crystal & symmetry & case & functional & volume per atom [Å3/atom] & experiment \\
\hline
Ga$_{3}$Al$_{2}$Bi$_{5}$ & C2, monoclinic & - & DFT (LDA) & 30.7 & - \\
MgTe & R3m & - & PET-OMAD-S (machine-learned potential) & 33.3 & MgTe (P63mc): volume = 33.00 Å³/atom (diffraction) \\
aluminium tetraoxycarbide (Al$_{4}$CO$_{4}$) & Cmc2$_{1}$, orthorhombic & (001) biaxial strain, ε = +0.5% & DFT (LDA) & 12.1 & unstrained Al4CO4 (Cmc21): volume = 12.46 Å³/atom (diffraction) \\
sodium yttrium oxide (NaYO$_{2}$) & P6$_{3}$/mmc, hexagonal & +2% [11$\bar{2}$0] uniaxial strain & DFT (r2SCAN) & 14.2 & unstrained NaYO2 (C2/c): volume = 13.62 Å³/atom (diffraction) \\
ZnGa2STeSe2 & P1 & - & DFT (r2SCAN) & 25.0 & - \\
MnNiO$_{2}$ & Cmmm, orthorhombic & at p = 8 GPa & DFT (r2SCAN) & 9.6 & - \\
ZrAuGaSn & P$\bar{1}$, triclinic & - & DFT-PBEsol & 18.8 & - \\
Hf2Ta3VC6 & P3m1 & - & DFT-PBEsol & 11.0 & - \\
rhombohedral barium titanium oxide & R3m, rhombohedral & +0.75% [11$\bar{2}$0] uniaxial strain & DFT (r2SCAN) & 13.1 & unstrained BaTiO3 (R3m): volume = 12.83 Å³/atom (diffraction) \\
Hf$_{3}$ZrPd$_{2}$ & P4mm, tetragonal & - & DFT-PBEsol & 19.0 & - \\
Na$_{2}$PbHgCl$_{6}$ & R3, rhombohedral & - & DFT (r2SCAN) & 27.0 & - \\
NiAuCu$_{2}$ & R3m, rhombohedral & - & HISS & 13.7 & - \\
CoC$_{2}$N$_{2}$S$_{2}$ & C2/m, monoclinic & at p = 2 GPa & r2SCAN+rVV10 & 15.0 & CoC2N2S2 (C2/m) at ambient pressure: volume = 16.55 Å³/atom (2 K, diffraction) \\
Zn$_{2}$Si$_{2}$Bi$_{3}$Sb & C2, monoclinic & - & r2SCAN50+SOC & 28.7 & - \\
BaZn2Sn & R-3m & - & r2SCAN+SOC & 27.3 & - \\
LiO$_{2}$Cl & Cmcm, orthorhombic & at p = 2 GPa & rev-vdW-DF2 & 13.0 & LiO2Cl (P42/ncm) at ambient pressure: volume = 14.35 Å³/atom (293 K, diffraction) \\
NaIrSe$_{2}$ & R$\bar{3}$m, rhombohedral & - & SCAN+rVV10 & 19.9 & - \\
InNbO3 & R3m & - & MACE-MPA-0 (machine-learned potential) & 14.4 & - \\
HfIr$_{2}$Zn & Fm$\bar{3}$m, cubic & - & HISS & 15.2 & - \\
BaSrCu$_{2}$Si$_{2}$ & P$\bar{3}$m1, trigonal & - & PBEsol+D3 & 22.6 & - \\
tetragonal AgBr₄LiZn & I4̄ & - & hybrid DFT (HSE06) & 29.7 & - \\
Pd$_{5}$Hg & Cmmm, orthorhombic & - & DFT (r2SCAN) & 15.7 & - \\
Hf$_{3}$Si$_{5}$ & P$\bar{6}$2m, hexagonal & - & hybrid DFT (HSE06) & 16.3 & - \\
Ir$_{5}$RhSi$_{4}$ & C2/m, monoclinic & (001) biaxial strain, ε = +2.4% & DFT (r2SCAN) & 14.5 & - \\